| Formula | Symmetry | System | experimental value | Method | Remark | Result |
|---|---|---|---|---|---|---|
| NbWMo | #156 | - | - | SCAN | - | mean Fermi speed 7.932 10⁵ m/s |
| ordered Hf0.5Zr0.25Ti0.25N | #10 | (001)-plane biaxial strain: +2% | - | PW91 | - | N(E) within ~0.2 eV of EF 0.367 states/eV per atom |
| Co4NiSi10 | #139 | - | - | PET-OMat-S (machine-learned potential) | - | enthalpy of formation -0.4 eV per atom |
| Cs3ZnCl5 | I4/mcm | -3% uniaxial strain along [110] | - | GGA-PBE | doubtful | directional harmonic mean hole mass ⟨1/mh*⟩⁻¹ 2.009 mₑ |
| ordered Cd0.5Zn0.5S0.5Se0.5 | #25 | under uniaxial strain of -1.6% in the [001] direction | - | GGA-PBE | - | largest Se–ligand distance in the first coordination shell 2.648 Å; mean transverse strain ε_trans 0.645 % |
| La2CoHfO6 | #225 | at the lattice parameters of La2CoTiO6 | - | GGA-PBE | - | N(E) within ~0.2 eV of EF 0.302 states/eV per atom; degree of spin polarisation around EF 82.14 %; largest on-site spin moment 0.827 Bohr magnetons |
| TiSiO4 | #65 | (001)-plane biaxial strain: -1% | - | MACE-MPA-0+D3(BJ) (machine-learned potential) | - | V/N 9 A^3/atom |
| InBN2 | #187 | - | - | PET-OMAD-S (machine-learned potential) | without LO-TO splitting | highest Γ-point phonon frequency 826 cm⁻¹ |
| BPO4 | #154 | under 15 GPa pressure | BPO4 (P3121) at ambient pressure: volume = 9.48 Å³/atom (diffraction) | GGA-PBE | - | V/N 9 A^3/atom |
| MnBi2Se4 | #12 | (001)-plane biaxial strain: -1.5% | - | GGA-PBE | - | net magnetic moment μ 0.7 Bohr magnetons per atom |
| YVCoAu | Amm2 | - | - | GGA-PBE | - | enthalpy of formation -0.1 eV per atom |
| alpha-cristobalite SiO2 | - | +2.25% [110]/[001] shear strain | - | non-SCC DFTB (tight binding) | - | strain energy Es 1.514 meV atom⁻¹; σ_shear 1.599 GPa |
| FeTe | #225 | - | FeTe (tetragonal, P4/nmm): density = 6.8 g/cm³ (298 K) | rev-vdW-DF2 | not the ground state | density 7.734 g cm⁻³; average nearest-neighbor distance 2.700 Å; lattice parameter along the a axis 5.401 Å; shortest distance between iron and a neighbouring atom 2.700 Å |
| LaTiGe | P4/nmm | on the lattice of YTiGe | - | GGA-PBEsol | - | average nearest-neighbor distance 2.754 Å; average distance from the La site to its 9 nearest neighbors 3.206 Å |
| NbWSe3Te | P3m1 | +2% biaxial strain in the (0001) plane, other dimensions held | - | vdW-DF | - | N(E) within ~0.2 eV of EF 0.543 states/eV per atom |
| Y3CCl5 | P-62m | - | - | r²SCAN | doubtful | directional harmonic mean hole mass ⟨1/mh*⟩⁻¹ 0.660 mₑ |